First-principles data

compound & symmetry & case & functional & remark & result & lab value \\
\hline
Au$_3$Ag$_2$In & No. 187 & neutral vacant In site, 24-atom host supercell & vdW-DF-cx & doubtful & N(E) within ~0.4 eV of E$_F$ 0.331 states/eV per atom & - \\
Sc$_6$PtSn$_2$ & No. 157 & neutral Pt self-interstitial, 27-atom host supercell & PBEsol & - & N(E) within ~0.4 eV of E$_F$ 1.065 states/eV per atom & - \\
CsCo2Se2 & I4/mmm & - & BEEF-vdW & - & N(E) within ~0.4 eV of E$_F$ 0.828 states/eV per atom; spin polarization around the Fermi energy 26.36 %; largest on-site spin moment 0.833 μB & ordered moment = 0.772 μB (single crystal, for Co, 10 K, single-crystal neutron diffraction) \\
Sc$_4$Ag$_2$ZnGa & No. 166 & Sc-site Mg (next to 4 Ag, 3 Ga and 1 Zn), site fraction 1/16 & PBEsol & - & N(E) within ~0.4 eV of E$_F$ 0.868 states/eV per atom & - \\
Co$_4$Pd$_4$PtNi$_4$ & No. 87 & - & optPBE-vdW & - & N(E) within ~0.4 eV of E$_F$ 1.219 states/eV per atom; spin polarization around the Fermi energy -63.72 %; largest on-site spin moment 1.834 μB & - \\
Sr5InGa5 & P-6m2 & - & mBEEF & - & N(E) within ~0.4 eV of E$_F$ 0.518 states/eV per atom & - \\
CuCN2 & Cmcm & (100) surface, 4.5 Å film & PBEsol & - & N(E) within ~0.4 eV of E$_F$ 0.479 states/eV per atom & - \\
Mg4Pt2Ag & R-3m & Cu substituting for Ag, 1 in 4 & HSE06 & - & N(E) within ~0.4 eV of E$_F$ 0.299 states/eV per atom & - \\